DFT results

NiAs-type aluminium arsenide, (0001) biaxial strain, ε = +2.4% by SCAN -> volume per atom 18.7 Å3/atom; vs measured: unstrained AlAs (F-43m): volume 22.67 Å³/atom (diffraction)
Ag₃TiF₇ [R3m, rhombohedral], +2% strain along [11-20], no Poisson relaxation by r2SCAN+rVV10 -> E_strain 1.517 meV/atom, σ (uniaxial, tension positive) 1.818 GPa
chalcostibite copper antimony disulphide, (100) biaxial strain, ε = -2.4% by r²SCAN -> maximum distance from S to its first-shell neighbors 2.454 Å, out-of-plane strain normal to (100) 1.196 %
HfNb2TaC4 [Pmmm], on the lattice of TiNb2TaC4 by r2SCAN-L -> mean density of states in a window of roughly ±0.2 eV centred on EF 0.341 states/eV per atom
Ag2InBS4 [I-4], +2% biaxial strain in the (001) plane by GW (G₀W₀@HSE06) -> calculated lowest direct band-gap energy E_dir 2.651 eV
CoZn₃Te₄ [P-42m, tetragonal] by PET-OMat-S (machine-learned potential) -> Voigt–Reuss–Hill shear modulus 20.61 GPa, Hill Young's modulus EH 53.57 GPa, highest phonon frequency at q = 0 for the cell used in the calculation 203.5 1/cm, Hill-averaged Poisson ratio 0.300, polycrystalline longitudinal sound velocity 3.615 km s⁻¹, transverse wave speed cT in a polycrystalline solid 1.934 km s⁻¹
NdTeSe2O [P4/nmm] by r²SCAN -> mean density of states in a window of roughly ±0.2 eV centred on EF 1.019 states/eV per atom, near-EF spin polarization 85.22 %, largest single-site spin moment (m_max) 2.969 Bohr magnetons
HfNbN₂ [Pmma, orthorhombic] by HSE (remark: without LO-TO splitting) -> maximum zone-center phonon frequency (no LO-TO splitting) 681 1/cm
Zr3RhGa5 [P-62m] by vdW-DF-cx (remark: doubtful: it includes the strain energy of another functional's geometry) -> ΔEf -0.72 eV/atom
Ba₂SrCa₇Mg₂ [I4mm, tetragonal] by PET-OMat-S (machine-learned potential) -> volume per atom 42.9 Å3/atom
chalcopyrite zinc germanium diarsenide, -3% strain along [100], no Poisson relaxation by evGW0@r2SCAN -> calculated bandgap 1.32 eV; vs measured: unstrained ZnGeAs2 (I-42d): band gap 1.15 eV
B₂Cl₃I₃ [Pm, monoclinic] by HSE06+D3 -> lowest zone-center optical phonon frequency (negative if imaginary) 12.85 1/cm
Pt₂CuIn [Fm-3m, cubic] by PET-MAD-S 1.6 (machine-learned potential) (remark: doubtful: the cell is unstable against strain in DFT) -> elastic stiffness coefficient c11 102.5 GPa, elastic stiffness coefficient c12 189.1 GPa, elastic stiffness coefficient c44 71.09 GPa
Ag2PS4 [I-42m] by GGA-PBEsol -> lowest zone-center optical phonon frequency (negative if imaginary) 32.38 1/cm
KHCl₂ [R-3m, rhombohedral] by GGA-PBEsol (remark: without LO-TO splitting) -> maximum zone-center phonon frequency (no LO-TO splitting) 967 1/cm
Rh3Pt3Au2Zn4 [I4/mmm], -2.4% uniaxial strain along [001], other dimensions held by GGA-PBEsol (remark: without LO-TO splitting) -> maximum zone-center phonon frequency (no LO-TO splitting) 259 1/cm